At the rev-vdW-DF2 level, CrSe2 (space group P-3m1) (+3% biaxial strain in the (0001) plane) shows an atomic volume of 20.5 Å3/atom.
At the GFN1-xTB (tight binding) level, niobium tungsten molybdenum selenide (NbW2MoSe8) (space group Pmm2) shows a bulk modulus B0 of 51 GPa.
At the GGA-PBEsol level, AlB5N4Sb2 (space group Cm) shows an average distance from the Sb site to the atoms in its nearest-neighbour shell of 2.444 angstrom.
At the GGA-PBE level, iron palladium nickel boride (Fe2PdNiB2) (space group Fmm2) shows an atomic volume of 9.9 Å3/atom.
At the rev-vdW-DF2 level, arsenic monosulfide (space group C2/c) (remark: doubtful: it relaxed to a cell whose proportions differ from the given one's by over 8%) shows an energy relative to the P21/c phase of 4.79 meV atom⁻¹.
At the AM05 level, NbSiC2 (space group P3m1) (remark: doubtful: it includes the strain energy of another functional's geometry) shows a ΔEf of 0.04 eV/atom.
According to PET-MAD-S 1.6+D3(BJ) (machine-learned potential), LiAsBr4 (space group R-3m) (remark: without LO-TO splitting) has a highest optical phonon frequency at Γ of 266 cm⁻¹.
According to GGA-PBEsol, TaWO5 (space group Amm2) has a crystal density of 7.818 g/cm3, an avg. NN distance rNN of 1.918 angstrom, an a-axis length of 3.830 angstrom, a b of 3.814 angstrom, a c of 12.93 angstrom and an average nearest-neighbor distance at the 6-coordinate Ta site of 1.993 angstrom.
At the PBE+U level, Na2CrMnO4 (space group C2/c) shows a net magnetization of 0.00 μB per atom.
In experiments on Pd (Fm-3m), the shear modulus is 48 GPa (polycrystal, 298 K). In experiments on Pd (fcc, Fm-3m), the Young's modulus is 113 GPa. At the r²SCAN level, hcp Pd (space group P63/mmc) shows a density of states within about 0.2 eV of the Fermi energy of 2.227 states/eV per atom, a GH of 30.64 GPa, a polycrystalline Young's modulus (Hill) of 87.08 GPa, an elastic stiffness constant C11 of 235.3 GPa, an elastic stiffness constant C12 of 191.8 GPa and an elastic stiffness constant C13 of 132.7 GPa.
At the r²SCAN level, In2PAs (space group P-4m2) (+2.25% shear, axes [001] and [100]) shows a lowest ω_opt(Γ) (< 0 if imaginary) of 61.03 cm⁻¹.
Experiment gives Ni (Fm-3m) at ambient pressure a volume of 10.94 Å³/atom (293 K, diffraction). At the GGA-PBEsol level, bcc nickel (under an applied pressure of 4.5 GPa) shows an atomic volume of 10.2 Å3/atom.
At the PET-OMat-S (machine-learned potential) level, IrCo2Al (space group P4/mmm) shows a lowest ω_opt(Γ) (< 0 if imaginary) of 146.6 cm⁻¹.
At the GFN1-xTB (tight binding) level, Ga3Al3NP5 (space group Cm) shows an atomic volume of 20.4 Å3/atom.
According to MS2, cobalt zirconium silicide (Co2ZrSi2) (space group I4/mmm) has an atomic volume of 13.2 Å3/atom.
According to LDA, potassium tantalum niobium oxide (K3TaNb2O9) (space group P4mm) (+3% uniaxial deformation along [110]) has a calculated smallest direct gap of 2.095 eV.